CuAgRhRu (#216), on the lattice of RuRhAgAl
functional: DFT (r2SCAN)
density of states within about 0.2 eV of the Fermi level: 0.816 states/eV per atom
mean Fermi velocity: 3.701 10⁵ m/s
spin polarisation near the Fermi level: -52.05 %
largest spin moment on one atom: 1.955 μB

perovskite TaKO3, +2.4% biaxial strain in the (001) plane
functional: DFT (r2SCAN)
volume: 13.3 Å³/atom
lab value: unstrained TaKO3 (Pm-3m): volume = 12.69 Å³/atom (298 K, diffraction)

B2 AlCo (#221)
functional: LAK
volume: 11.5 Å³/atom

zinc-blende CdS (F-43m)
functional: DFT (PBEsol)
Poisson's ratio (Hill average): 0.372
longitudinal speed of sound in a polycrystal: 4.195 km/s
transverse speed of sound in a polycrystal: 1.896 km/s
elastic Debye temperature: 218.3 K
lab value: CdS (P63mc): longitudinal speed of sound = 4.5 km/s (300 K), transverse speed of sound = 1.8 km/s (300 K); CdS (hexagonal, P63mc): Poisson's ratio = 0.38 (293 K, polycrystal average from single-crystal data); CdS (wurtzite, P63mc): Debye temperature = 219 K (0 K)

L12 PtPd3
functional: DFT (PBEsol)
remark: doubtful
energy of mixing from Pd and Pt in the Fm-3m structure: -18.22 meV/atom

rock salt MgO
functional: DFT (PBEsol)
volume: 9.3 Å³/atom
lab value: volume = 9.34 Å³/atom (300 K, diffraction)

B3 ZnO, +1.5% biaxial strain in the (001) plane
functional: PW91
calculated band gap: 0.65 eV
lab value: unstrained ZnO (zinc blende, F-43m): band gap = 3.27 eV

AlInZnO4 (#160)
functional: PET-OMat-S (machine-learned potential)
mean lattice thermal conductivity at 300 K: 16.77 W/(m K)
lattice thermal conductivity across the c axis at 300 K: 20.62 W/(m K)
lattice thermal conductivity along the c axis at 300 K: 9.068 W/(m K)
mean lattice thermal conductivity at 300 K with a single isotope of each element: 17.23 W/(m K)

Al2CuAg (#225), on the lattice of RhCuAl2
functional: DFT-LDA
density of states within about 0.2 eV of the Fermi level: 0.313 states/eV per atom
mean Fermi velocity: 8.193 10⁵ m/s
elastic constant C11: 172.5 GPa
elastic constant C12: 209.9 GPa
elastic constant C44: 46.62 GPa

GeSiC2 (#115), +1% biaxial strain in the (100) plane
functional: GFN1-xTB (tight binding)
energy relative to the unstrained cell: 3.028 meV/atom
mean in-plane stress, positive in tension: 4.058 GPa

Al2MgO4 spinel (#227)
functional: PET-MAD-S 1.6 (machine-learned potential)
volume: 9.4 Å³/atom
lab value: volume = 9.45 Å³/atom (diffraction)

InTe (Fm-3m), at 2 GPa
functional: DFT (PBEsol)
electron-phonon coupling constant λ: 0.551
electrons' mean free path at 300 K: 8.022 nm
lab value: InTe (cubic rocksalt, Fm-3m) at ambient pressure: electron–phonon coupling constant = 0.63 (by McMillan's formula, specific heat with McMillan formula)

Mo3W (#10)
functional: DFT-LDA
volume: 15.2 Å³/atom

Bi3Y4As (#221)
functional: DFT (PBEsol)
remark: doubtful: the k-mesh, or the interpolation on it, may be too coarse
mean linear thermal expansion coefficient at 300 K: 12.25 10⁻⁶/K
mean Grüneisen parameter at 300 K: 1.681

PdRu3 (#221)
functional: DFT (PBE)
bulk modulus: 272 GPa

zinc-blende GaAs (F-43m), +1.2% biaxial strain in the (001) plane
functional: Tersoff (force field)
volume: 22.9 Å³/atom
lab value: unstrained GaAs (F-43m): volume = 22.59 Å³/atom (diffraction)